DFT results

When Ta2Mo3VC3 (space group P3m1) (on the lattice of Ta2Nb3VC3) is calculated with r2SCAN, the resistivity ρ at 300 K is 39.1 μΩ·cm.

We ran MACE-MPA-0 (machine-learned potential) on Ni3Sb (space group I4/mmm) and found that its atomic volume is 12.8 Å3/atom. Experiment gives Ni3Sb (Pmmn) a volume of 13.02 Å³/atom (diffraction).

When VInO2 (space group R-3m) is calculated with MS-B86bl, the magnetic moment is 0.45 μB/atom.

We ran MACE-MPA-0 (machine-learned potential) on bromellite (BeO) (+1% uniaxial strain along [11-20]) and found that its atomic volume is 7.1 Å3/atom. When unstrained BeO (P63mc) is measured, the volume is 6.90 Å³/atom (diffraction).